First-principles data

Calculations on electron transport in RhAsP (P21/c) with r2SCAN with spin–orbit coupling (remark: The undoped crystal's own electrons and holes change the coefficient by 10 μV/K or more up to 10¹⁹ per cm³ at 600 K and up to 10²⁰ at 900 K, and the second set's often at heavier doping and lower temperature too. Those values, of which some even have their sign reversed, hang on the gap, and on giving electrons and holes the same relaxation time. r2SCAN usually makes a gap too narrow. HSE06 gives these bands a gap of 0.87 eV) yield a thermopower S with 1e+18 carriers/cm³ at 600 K of -90 μV K⁻¹, a thermopower S with 1e+19 carriers/cm³ at 600 K of -577 μV K⁻¹, a thermopower S with 1e+20 carriers/cm³ at 600 K of -400 μV K⁻¹ and a thermopower S with 1e+21 carriers/cm³ at 600 K of -204 μV K⁻¹. With r2SCAN+rVV10, we obtain for potassium scandium phosphide (K3ScP2) (Ibam) (T/K = 300) a lattice thermal conductivity κL of 1.4 W/(m K), a monoisotopic lattice thermal conductivity of 1.4 W/(m K), a lattice thermal conductivity at a crystallite size of 100 nm of 1.1 W/(m K), a thermal diffusivity of the lattice of 1.1 mm²/s, a constant-volume volumetric heat capacity ρc_v of 1.25 MJ/(m³ K) and a heat-capacity-weighted phonon–phonon linewidth in per cent of frequency of 3.4. Calculations on positive charge carriers (holes) in SrYCuTe2Se (Cmcm) with HSE06 with spin–orbit coupling yield a maximum power factor divided by relaxation time at 300 K of 5.0 ×10¹⁰ W/(m K² s), a maximum power factor divided by relaxation time at 600 K of 15 ×10¹⁰ W/(m K² s) and a maximum power factor divided by relaxation time at 900 K of 25 ×10¹⁰ W/(m K² s). With r2SCAN meta-GGA, we obtain for Mg2SeS (P-4m2) a Mg RMS displacement per axis at 0 K of 0.060 Å, a Se RMS displacement per axis at 0 K of 0.046 Å and a S RMS displacement per axis at 0 K of 0.055 Å. Calculations on alpha-sodium azanide (Fddd) with r2SCAN meta-GGA yield a Froehlich coupling parameter of the electron polaron of 2.48, a binding energy of the electron polaron of 124 meV, a polaron-renormalized electron effective mass of 0.75 m₀, a hole Fröhlich coupling constant of 6.24 and an average LO phonon energy of 49 meV. Calculations on Sr2PrSbO6 (P21/c) (T/K = 300) with r2SCAN meta-GGA yield a lattice thermal conductivity κL of 2.5 W/(m K), a monoisotopic lattice thermal conductivity of 2.5 W/(m K), a lattice thermal conductivity at a crystallite size of 100 nm of 2.0 W/(m K), a thermal diffusivity of the lattice of 1.1 mm²/s, a constant-volume volumetric heat capacity ρc_v of 2.27 MJ/(m³ K) and a heat-capacity-weighted phonon–phonon linewidth in per cent of frequency of 3.2. Calculations on La2TeS2 (P-3m1) with r2SCAN+rVV10 and r2SCAN yield an average LO phonon energy of 29 meV. Calculations on calcium gallium oxide (Ca5Ga6O14) (Cmc21) with r2SCAN meta-GGA yield a barrier height for polarisation switching, upper bound of 251 meV/atom, an upper limit on the depth of the polar energy well of 133 meV/atom and a total-energy difference E(nonpolar reference) − E(polar) of 133 meV/atom. Calculations on electron transport in barium strontium zirconium oxide (BaSrZr2O6) (Cmmm) with HSE06 with spin–orbit coupling yield a thermopower S with 1e+18 carriers/cm³ at 900 K of -650 μV K⁻¹, a thermopower S with 1e+19 carriers/cm³ at 900 K of -452 μV K⁻¹, a thermopower S with 1e+20 carriers/cm³ at 900 K of -263 μV K⁻¹ and a thermopower S with 1e+21 carriers/cm³ at 900 K of -116 μV K⁻¹. With r2SCAN with spin–orbit coupling, we obtain for lanthanum bismuth copper sulfide (La2BiCuS5) (Pnma) (remark: The undoped crystal's own electrons and holes change the coefficient by 10 μV/K or more up to 10¹⁸ per cm³ at 900 K, and the second set's often at heavier doping and lower temperature too. Those values hang on the gap, and on giving electrons and holes the same relaxation time. r2SCAN usually makes a gap too narrow. HSE06 gives these bands a gap of 1.56 eV) a Seebeck coefficient S (undoped, DOS scattering, 600 K) of -294 μV K⁻¹ and a Seebeck coefficient S (undoped, DOS scattering, 900 K) of -358 μV K⁻¹. With r2SCAN meta-GGA, we obtain for calcium gold nitride (Ca2AuN) (R3m) (remark: has imaginary modes) a most negative phonon frequency of -9 cm^-1, a phonon cutoff frequency of 498 cm^-1 and a zone-center wavenumber νLO of the highest longitudinal mode of 493 cm^-1. Calculations on zirconium carbide (Zr4C3) (C2/m) with r2SCAN meta-GGA yield a plasma frequency of 3.3 eV, a root-mean-square Fermi velocity of 0.44 ×10⁶ m/s, an ω_log of 34 meV, an Allen–Dynes root-mean-square phonon frequency ω2 of 43 meV, a product λ⟨ω²⟩ of electron-phonon coupling strength and mean-square phonon energy of 590 meV² and a λ-weighted median phonon energy of 30 meV. Calculations on C10H24CdCl2N4S2 (P-1) with r2SCAN+rVV10 (remark: without LO-TO splitting) yield a highest optical phonon frequency at Γ of 3361 cm^-1. Calculations on iron oxide (Fe12O13) (P1) (T/K = 300) with r2SCAN+U yield a lattice thermal conductivity κL of 4.4 W/(m K), a monoisotopic lattice thermal conductivity of 4.4 W/(m K), a lattice thermal conductivity at a crystallite size of 100 nm of 3.4 W/(m K), a thermal diffusivity of the lattice of 1.3 mm²/s, a constant-volume volumetric heat capacity ρc_v of 3.30 MJ/(m³ K) and a heat-capacity-weighted phonon–phonon linewidth in per cent of frequency of 3.5. With r2SCAN meta-GGA, we obtain for Na5GdMo4O16 (I41/a) a vibrational Helmholtz energy A_vib at 50 K of 65 meV/atom, a vibrational Helmholtz energy A_vib at 100 K of 63 meV/atom, a vibrational Helmholtz energy A_vib at 200 K of 51 meV/atom, a vibrational Helmholtz energy A_vib at 298 K of 32 meV/atom, a vibrational Helmholtz energy A_vib at 600 K of -64 meV/atom and a vibrational Helmholtz energy A_vib at 1000 K of -247 meV/atom. With r2SCAN+U, we obtain for strontium cobalt ruthenium oxide (Sr3CoRuO6) (C2/c) (T/K = 600) a lattice thermal conductivity κL of 1.8 W/(m K), a monoisotopic lattice thermal conductivity of 1.8 W/(m K), a lattice thermal conductivity at a crystallite size of 100 nm of 1.6 W/(m K), a thermal diffusivity of the lattice of 0.61 mm²/s, a constant-volume volumetric heat capacity ρc_v of 2.91 MJ/(m³ K) and a heat-capacity-weighted phonon–phonon linewidth in per cent of frequency of 6.8. Calculations on gallium chromium selenide (GaCrSe3) (Cmc21) with r2SCAN+rVV10 yield a Ga RMS displacement per axis at 298 K of 0.101 Å, a Cr RMS displacement per axis at 298 K of 0.086 Å and a Se RMS displacement per axis at 298 K of 0.094 Å. With r2SCAN+U, we obtain for calcium bismuth manganese oxide (Ca2BiMnO6) (Cmc21) (T/K = 600) a median group speed of heat-carrying modes in the direction of poorest heat conduction of 1.7 km s⁻¹ and a median lifetime of the phonons responsible for heat conduction along the hardest heat-flow direction of 2.3 ps. With r2SCAN meta-GGA, we obtain for zirconium silicide (Zr5Si4) (P41212) (T/K = 600) (remark: metallic, and in good metals electrons carry most of the heat; by r2SCAN, their part is 8.9 W/(m K) at 300 K; the lattice part leaves out scattering by electrons, so may be too high) a κ_lat (a axis) of 3.9 W/(m K), a κL along b of 3.9 W/(m K) and a phonon thermal conductivity parallel to c of 3.1 W/(m K). Calculations on copper gallium sulfide (CuGa5S8) (C2) with r2SCAN meta-GGA (remark: signs depend on the cell's orientation) yield a linear electro-optic coefficient r12 of -2.31 pm/V, a linear electro-optic coefficient r32 of 2.30 pm/V, a linear electro-optic coefficient r43 of 2.26 pm/V, a linear electro-optic coefficient r61 of -2.24 pm/V, a linear electro-optic coefficient r63 of -0.58 pm/V and a linear electro-optic coefficient r22 of -0.58 pm/V. With r2SCAN meta-GGA, we obtain for SrAl2O(BO3)2 (R-3c) a V/N of 14 Å³/atom. Experiment gives it a volume of 13.76 Å³/atom (diffraction). With r2SCAN meta-GGA, we obtain for Sm2O2(CN2) (P-3m1) (remark: without LO-TO splitting) a highest optical phonon frequency at Γ of 2117 cm^-1. Calculations on zinc chromium fluoride (ZnCrF6) (R-3) with r2SCAN+U yield a Zn RMS displacement per axis at 298 K of 0.098 Å, a Cr RMS displacement per axis at 298 K of 0.084 Å and a F RMS displacement per axis at 298 K of 0.117 Å. Calculations on Mg2Rh5AlB2 (P4/mbm) with r2SCAN with spin–orbit coupling (remark: The undoped crystal's own electrons and holes change the coefficient by 10 μV/K or more up to 10²¹ per cm³ at 300 K, up to 10²¹ at 600 K and up to 10²¹ at 900 K, and the second set's often at heavier doping and lower temperature too. Those values hang on the overlap, and on giving electrons and holes the same relaxation time. r2SCAN can close a real gap) yield a Seebeck coefficient S (undoped, DOS scattering, 300 K) of 7 μV K⁻¹, a Seebeck coefficient S (undoped, DOS scattering, 600 K) of 9 μV K⁻¹ and a Seebeck coefficient S (undoped, DOS scattering, 900 K) of 13 μV K⁻¹. With HSE06 with spin–orbit coupling, we obtain for positive charge carriers (holes) in SrBi6O4(PO4)4 (P-1) (remark: The holes are so heavy that they may hop rather than move in bands, which the calculation assumes) a thermopower S with 1e+18 carriers/cm³ at 300 K of 723 μV K⁻¹, a thermopower S with 1e+19 carriers/cm³ at 300 K of 525 μV K⁻¹, a thermopower S with 1e+20 carriers/cm³ at 300 K of 328 μV K⁻¹ and a thermopower S with 1e+21 carriers/cm³ at 300 K of 137 μV K⁻¹. With HSE06 with spin–orbit coupling, we obtain for electrons in K3Rh(C2O4)2Cl2·4H2O (C2/m) (remark: The electrons are so heavy that they may hop rather than move in bands, which the calculation assumes) a thermopower S with 1e+18 carriers/cm³ at 600 K of -744 μV K⁻¹, a thermopower S with 1e+19 carriers/cm³ at 600 K of -546 μV K⁻¹, a thermopower S with 1e+20 carriers/cm³ at 600 K of -346 μV K⁻¹ and a thermopower S with 1e+21 carriers/cm³ at 600 K of -132 μV K⁻¹. Calculations on SrLaCuGaO5 (Cm) with r2SCAN meta-GGA yield an RMS atomic displacement (Sr, a axis, 298 K) of 0.083 Å, an rms vibrational amplitude of Sr in the b direction at 298 K of 0.075 Å, a u_rms of Sr along c at 298 K of 0.083 Å, an RMS atomic displacement (La, a axis, 298 K) of 0.079 Å, an rms vibrational amplitude of La in the b direction at 298 K of 0.073 Å and a u_rms of La along c at 298 K of 0.081 Å. With r2SCAN+rVV10, we obtain for indium gallium antimonide (InGaSb2) (I-42d) (T/K = 300) a median mean free path of heat carriers of 340 nm, a median phonon group velocity (heat-carrying modes) of 2.1 km s⁻¹ and a median relaxation time τ of the heat carriers of 190 ps. With r2SCAN meta-GGA, we obtain for intermetallic Y3IrPt2Sn3 (P-62m) a plasma frequency of 3.6 eV, a root-mean-square Fermi velocity of 0.53 ×10⁶ m/s, an ω_log of 13 meV, an Allen–Dynes root-mean-square phonon frequency ω2 of 15 meV, a product λ⟨ω²⟩ of electron-phonon coupling strength and mean-square phonon energy of 49 meV² and a λ-weighted median phonon energy of 14 meV. With HSE06 with spin–orbit coupling, we obtain for bismuth copper sulfide (Bi3CuS5) (C2/m) an intrinsic Seebeck coefficient along the direction of highest electrical conductivity at 300 K of -246 μV K⁻¹, an intrinsic Seebeck coefficient along the direction of highest electrical conductivity at 600 K of -131 μV K⁻¹, an intrinsic Seebeck coefficient along the direction of highest electrical conductivity at 900 K of -104 μV K⁻¹, an undoped Seebeck coefficient along the second-best conducting direction at 300 K of 156 μV K⁻¹, an undoped Seebeck coefficient along the second-best conducting direction at 600 K of 107 μV K⁻¹ and an undoped Seebeck coefficient along the second-best conducting direction at 900 K of 96 μV K⁻¹. Calculations on Hg2CdTe2S (Cmc21) with r2SCAN+rVV10 yield a phonon band center of 111 cm^-1, a first-moment Debye temperature of 213 K, a widest phononic band gap of 85 cm^-1, a ZPE of 20.6 meV/atom and a heat capacity per unit mass at constant volume and 298 K of 0.181 J/g·K. With r2SCAN+rVV10 and r2SCAN, we obtain for Cu6TaVTe8 (P-4m2) an average LO phonon energy of 15 meV.